Simulation summary

According to r²SCAN, Ti2TlC (P63/mmc) has an atomic volume of 15.3 Å3/atom. Experimentally, BaNiO2 (Cmcm) has a volume of 15.58 Å³/atom (diffraction). According to r²SCAN, orthorhombic barium nickel oxide (BaNiO₂) (Cmcm, orthorhombic) has an atomic volume of 15.7 Å3/atom.